Simulation summary

| Crystal | Symmetry | System | experiment | Method | Remark | Result |
|---|---|---|---|---|---|---|
| CaMn<sub>2</sub>O<sub>4</sub> marokite | - | - | a = 3.149, b = 9.98, c = 9.66 Å (280 K, diffraction, on the paper's own axes) | PBE+U | - | lattice parameter along the a axis 3.221 angstrom; b-axis lattice constant 10.175 angstrom; length of lattice vector c 9.782 angstrom |
| CoTiO<sub>3</sub> | R-3 | - | - | r2SCAN+D3 | in its own antiferromagnetic order | magnetization M 0.0 μ_B/atom |
| ErFeO<sub>3</sub> | Pnma | - | - | PBE0 | of the electrons alone, at long wavelengths | real part of the refractive index 2.22; optical birefringence 0.0540 |
| hexagonal ErSi<sub>2</sub> | - | - | - | rev-vdW-DF2 | - | mean atomic volume 18 Å^3/atom |
| claudetite I (As<sub>2</sub>O<sub>3</sub>) | - | - | volume = 16.56 Å³/atom (diffraction) | r2SCAN | - | mean atomic volume 16 Å^3/atom |
| BaSn<sub>2</sub>S<sub>5</sub> | Pccn | - | volume = 25.21 Å³/atom (293 K, diffraction) | PBE | - | mean atomic volume 27 Å^3/atom |
| zircon-type HoVO<sub>4</sub> | - | - | - | HSE06+D3 | - | E<sub>f</sub> -3.1 eV per atom |
| c-BAs | - | - | highest zone-centre phonon = 698 cm⁻¹ (zinc blende, single crystal, 294 K, Raman spectroscopy) | BLYP | without LO-TO splitting | highest Γ-point phonon frequency 653 cm^-1 |
| Ni3Sn4 | C2/m | - | - | LAK | - | C<sub>33</sub> 162 GPa; C<sub>44</sub> 59.7 GPa; C<sub>66</sub> 42.3 GPa |
| penroseite (NiSe<sub>2</sub>) | - | - | formation enthalpy = -115.5 kJ/mol (298.15 K, direct reaction calorimetry) | r2SCAN | - | E<sub>f</sub> -0.3 eV per atom |
| BaCuSF | P4/nmm | on the r2SCAN structure | band gap = 3.2 eV (P4/nmm, 298 K, bulk, undoped) | CAM-B3LYP | - | calculated E<sub>g</sub>^dir 5.64 eV |
| LiYbW<sub>2</sub>O<sub>8</sub> | P2/c | - | - | PBE | - | E<sub>f</sub> -2.4 eV per atom |
| double perovskite Ca<sub>2</sub>AlNbO<sub>6</sub> | - | - | a = 5.374, b = 5.414 Å (X-ray powder diffraction, on the paper's own axes) | B3LYP | - | lattice parameter along the a axis 5.389 angstrom; b-axis lattice constant 5.463 angstrom; length of lattice vector c 9.348 angstrom; crystallographic angle β 125.07 ° |
| TeI4 | I41/amd | - | - | r2SCANh | - | calculated E<sub>g</sub>^dir 2.57 eV |
| delafossite CoPdO<sub>2</sub> | R-3m | - | - | BEEF-vdW | - | E<sub>f</sub> -0.8 eV per atom |
| C14 ZrAl<sub>2</sub> | P6<sub>3</sub>/mmc | - | a = 5.282, c = 8.748 Å (Zn2Mg type) | r2SCAN0 | - | lattice parameter along the a axis 5.276 angstrom; length of lattice vector c 8.689 angstrom |
| xenotime ErPO<sub>4</sub> | - | - | highest zone-centre phonon = 1060 cm⁻¹ (single crystal, 295 K, polarised Raman scattering) | vdW-DF3-opt2 | without LO-TO splitting | highest Γ-point phonon frequency 1035 cm^-1 |
| Zn3As2 | P42/nmc | - | formation enthalpy = -136 kJ/mol, or -0.282 eV/atom | BLYP | - | E<sub>f</sub> -0.2 eV per atom |
| barite-type PbSO<sub>4</sub> | - | - | a = 8.48 Å (synchrotron powder XRD, on the paper's own axes) | optB88-vdW | - | lattice parameter along the a axis 8.472 angstrom; b-axis lattice constant 5.438 angstrom; length of lattice vector c 6.997 angstrom |
| rock-salt CoO | - | - | zone-centre TO phonon = 349 cm⁻¹ (infrared) | r2SCANh | - | transverse optical phonon frequency at the Γ point 358 cm^-1 |
| Na<sub>3</sub>AlF<sub>6</sub> | P2<sub>1</sub>/c | - | refractive index = 1.34 (cryolite, at 589 nm, natural mineral), size of the birefringence = 0.001 (cryolite, monoclinic, at 589 nm, maximum birefringence) | LDA | of the electrons alone, at long wavelengths | real part of the refractive index 1.40; optical birefringence 0.00171 |
| FeB-type YNi | Pnma | - | volume = 20.34 Å³/atom (diffraction) | r2SCAN | - | mean atomic volume 20 Å^3/atom |
| YCo3B2 | P6/mmm | - | a = 5.021, c = 3.025 Å (diffraction) | LAK | - | lattice parameter along the a axis 5.115 angstrom; length of lattice vector c 2.992 angstrom |
| K<sub>3</sub>Mo<sub>10</sub>O<sub>30</sub> | C2/m | - | - | revPBE | - | lattice parameter along the a axis 20.124 angstrom; b-axis lattice constant 7.598 angstrom; length of lattice vector c 10.639 angstrom; crystallographic angle β 122.15 ° |
| Hg<sub>7</sub>InS<sub>6</sub>Cl<sub>5</sub> | P-1 | - | - | revTPSS | - | E<sub>f</sub> -0.5 eV per atom |
| α-MnAs | - | - | ordered moment = 3.3 μB (for Mn, 4 K, neutron diffraction), ordered moment = 0.23 μB (NiAs type, for As, antiparallel to Mn moment, ferromagnetic state, neutron diffraction) | OFR2 | - | μ<sub>spin</sub>(Mn) 3.06 μB; μ<sub>spin</sub>(As) 0.11 μB |
| MnGa<sub>4</sub> | Im-3m | - | ordered moment = 0.8 μB (for Mn, at 1.5 K, by neutron powder diffraction, on a polycrystal) | AM05 | - | μ<sub>spin</sub>(Mn) 0.94 μB |
| MnPS<sub>3</sub> | C2/m | - | - | PBEsol | - | mean atomic volume 20 Å^3/atom |
| IrSe<sub>2</sub> | Pnma | - | volume = 19.35 Å³/atom (diffraction) | PBEsol | - | mean atomic volume 19 Å^3/atom |
| ZnCo<sub>2</sub>O<sub>4</sub> | Fd-3m | - | a = 8.06 Å (spinel) | PBE | - | lattice parameter along the a axis 8.152 angstrom |
| EuCd<sub>2</sub>P<sub>2</sub> | P-3m1 | - | - | rev-vdW-DF2 | - | mean atomic volume 23 Å^3/atom |
| zinc-blende AlAs | - | - | shear modulus = 42.4 GPa, Young's modulus = 116 GPa, Poisson's ratio = 0.27, C11 = 119.3 GPa (zinc blende, 300 K), C12 = 57 GPa (zincblende, 298 K) | B3LYP | - | modulus of elasticity in shear (isotropic) 46.1 GPa; isotropic Young's modulus 113 GPa; isotropic transverse contraction ratio 0.227; C<sub>11</sub> 112 GPa; C<sub>12</sub> 47.3 GPa; C<sub>13</sub> 47.3 GPa |